Within PBEsol, orthorhombic intermetallic NbMoRuCo (space group No. 47) is found to have a maximum distance from Co to its first-shell neighbors of 2.749 Å.
Within SevenNet-l3i5 (machine-learned potential), MnPd (space group P-6m2) (remark: not the ground state) is found to have an energy relative to the CsCl-type phase of 256.8 meV per atom.
trigonal Ti2Nb3CrN6 (titanium niobium chromium nitride) (space group No. 156) (-1% uniaxial strain along [11-20]) was studied in PBEsol, where its density of states within about 0.4 eV of the Fermi energy equals 0.429 states/eV per atom, its spin polarisation of the electronic states near the Fermi level equals 0.22 %, its largest on-site spin moment equals 2.177 μ_B, its E(ε) − E(0) equals 1.270 meV per atom and its uniaxial tensile stress (negative in compression) equals -3.960 GPa.
Within PBEsol, CrN (space group I4/mmm) (remark: doubtful) is found to have a density of states within about 0.4 eV of the Fermi energy of 0.614 states/eV per atom.
trigonal Mn2PCl (space group No. 156) was studied in r²SCAN (remark: doubtful: it includes the strain energy of another functional's geometry), where its heat of formation equals -0.57 eV per atom.
Within HSE06, Sn2HfZrO6 (space group P4/mmm) is found to have a calculated electronic band gap of 2.69 eV.
tetragonal LaVO4 (space group I41/amd) (+3% biaxial strain in the (100) plane, other dimensions held) was studied in LDA, where its calculated lowest direct bandgap equals 2.884 eV.
TiMo2 (space group Fmmm) (-1% uniaxial strain along [010]) was studied in PBE, where its maximum distance from Ti to its first-shell neighbors equals 2.759 Å and its mean ε_trans equals 0.321 %.
Within PBE, tetragonal SnTiPbSrO6 (space group No. 99) (on the lattice of BaSrTiSnO6) (remark: doubtful) is found to have a hole effective mass mh* harmonically averaged over directions of 1.488 mₑ.
Within WC, tetragonal intermetallic MnCoNi6 (space group No. 123) (-1.5% uniaxial strain along [001]) is found to have a density of states within about 0.2 eV of the Fermi energy of 1.147 states/eV per atom, a spin polarisation of the electronic states near the Fermi level of -66.15 % and a largest on-site spin moment of 3.272 μ_B.
trigonal ordered InSe0.75S0.25 (space group No. 156) was studied in PBE+D3(BJ), where its lowest Γ-point phonon frequency excluding acoustic modes (imaginary reported as negative) equals 18.11 cm-1.
Within r²SCAN, tetragonal Sr2MgWO6 (strontium magnesium tungsten oxide) (space group No. 87) (+1% uniaxial strain along [001]) (remark: doubtful) is found to have a hole effective mass mh* harmonically averaged over directions of 1.920 mₑ.
MgZnO2 (space group P-4m2) was studied in LDA, where its atomic volume equals 11.3 Å³ per atom.
Within PBE, BiGaS3 (space group P21/m) is found to have a calculated electronic band gap of 1.28 eV.
trigonal LaAlO3 (lanthanum aluminum oxide) (space group No. 156) was studied in MACE-MPA-0 (machine-learned potential), where its heat of formation equals -2.91 eV per atom. When La2Al2O6 (R-3c) is measured, the formation enthalpy is -3588 kJ/mol (298 K).
hexagonal intermetallic Co4GaBi (space group No. 187) was studied in PBE, where its atomic volume equals 13.7 Å³ per atom.
Within vdW-DF-cx, orthorhombic WCrO6 (tungsten chromium oxide) (space group No. 38) is found to have an atomic volume of 13.4 Å³ per atom.
Within MACE-MPA-0 (machine-learned potential), CrNbS4 (space group Cmmm) is found to have an atomic volume of 19.3 Å³ per atom.
Within MACE-MPA-0 (machine-learned potential), trigonal CaAgGaSb2 (calcium silver gallium antimonide) (space group No. 156) (+1% biaxial strain in the (0001) plane) is found to have an atomic volume of 28.2 Å³ per atom.
rhombohedral FeBiO3 was studied in PBE, where its atomic volume equals 12.8 Å³ per atom. In the lab, it shows a volume of 12.40 Å³/atom (10 K, diffraction).
orthorhombic LiAs (lithium arsenide) (space group No. 19) (at 3 GPa) was studied in PBEsol, where its atomic volume equals 16.6 Å³ per atom. When LiAs (P21/c) at ambient pressure is measured, the volume is 18.01 Å³/atom (diffraction).
Within PBE, orthorhombic HfFeGe2 (hafnium iron germanide) (space group No. 71) is found to have a heat of formation of -0.45 eV per atom.
rhombohedral Ga3ScO6 (gallium scandium oxide) (space group No. 146) was studied in PBE0, where its calculated electronic band gap equals 5.48 eV.
Within PET-OMat-S (machine-learned potential), hexagonal TaMn6Al3As3 (tantalum manganese aluminum arsenide) (space group No. 187) is found to have an arithmetic mean of the Voigt and Reuss shear moduli of 92.45 GPa, a Young's modulus (Voigt–Reuss–Hill average) of 223.2 GPa, an elastic stiffness c11 of 284.2 GPa, an elastic stiffness c12 of 94.99 GPa, an elastic stiffness c13 of 36.14 GPa and an elastic stiffness c33 of 252.7 GPa.